Simulation summary

tetragonal CdSnO2 (space group P4mm, no. 99)
functional: PBE+D3(BJ)
volume: 17.1 Å³ per atom

rhombohedral CdZnAsCl (space group R3m, no. 160)
functional: PBEsol+D3(BJ)
volume: 25.5 Å³ per atom

rhombohedral FeMn2SnO6 (space group R3, no. 146)
functional: BLYP
remark: not the ground state
volume: 11.5 Å³ per atom

hexagonal Co3Si (space group P6_3/mmc, no. 194), ferromagnetic configuration
functional: PBEsol
volume: 10.3 Å³ per atom

cubic In4As3P (space group P-43m, no. 215), uniaxial strain ε = +1.5% along [001]
functional: PBE
volume: 28.7 Å³ per atom

L12 NiPt3
functional: MACE-MPA-0 (machine-learned potential)
volume: 14.6 Å³ per atom

rhombohedral In2GaAlO6 (space group R3, no. 146), biaxially strained by +3% in the (10-10) plane
functional: SevenNet-0+D3(BJ) (machine-learned potential)
volume: 11.4 Å³ per atom

orthorhombic VHf2NbC4 (space group Pmmm, no. 47), biaxially strained by -1% in the (001) plane
functional: MACE-MPA-0 (machine-learned potential)
volume: 11.3 Å³ per atom

β-quartz GeO2 (space group P6222)
functional: r2SCAN
volume: 16.3 Å³ per atom
measured: GeO2 (P42/mnm): volume = 9.22 Å³/atom (diffraction)

monoclinic Nb6C5, uniaxial strain ε = +2.4% along [100]
functional: PET-OMat-S (machine-learned potential)
volume: 12.6 Å³ per atom
measured: unstrained Nb6C5 (C2/m): volume = 12.00 Å³/atom (diffraction)

trigonal Ga2NP (space group P3m1, no. 156)
functional: PBE
volume: 16.1 Å³ per atom

orthorhombic Nb2WMoS8 (space group Pmm2, no. 25), biaxially strained by +3% in the (010) plane
functional: rev-vdW-DF2
volume: 19.0 Å³ per atom

orthorhombic CaPbZrTiO6 (space group Pmm2, no. 25)
functional: PBEsol
volume: 13.3 Å³ per atom

orthorhombic YRe2SiC (space group Cmcm, no. 63)
functional: PET-OMat-S (machine-learned potential)
volume: 15.7 Å³ per atom

rhombohedral AuAgAl (space group R3m, no. 160)
functional: PBEsol
volume: 16.4 Å³ per atom

rhombohedral CaCo2SnO6 (space group R32, no. 155), P = 3 GPa
functional: PBEsol
volume: 9.7 Å³ per atom